Computed values

PBE gives Ni4B3 (#15) (ε_biax = +3% in the (100) plane) a unit cell dimension a of 6.236 Å, a cell parameter along the b axis of 5.041 Å, a c-axis lattice parameter of 8.082 Å, a theoretical density of 7.137 g cm⁻³, a mean nearest-neighbor separation of 2.000 Å and a distance from boron to the closest atom in its first coordination shell of 1.878 Å. In the lab, Ni4B3 (C2/c) shows a = 6.428, b = 4.88, c = 7.819 Å (crystal structure refinement, on the paper's own axes). In the lab, unstrained Ni4B3 (monoclinic, C2/c) shows a density of 7.43 g/cm³ (theoretical density from lattice). LDA gives HgZnSe2 (P3m1) (-1.6% biaxial strain in the (10-10) plane) a volume per atom of 24 A^3/atom.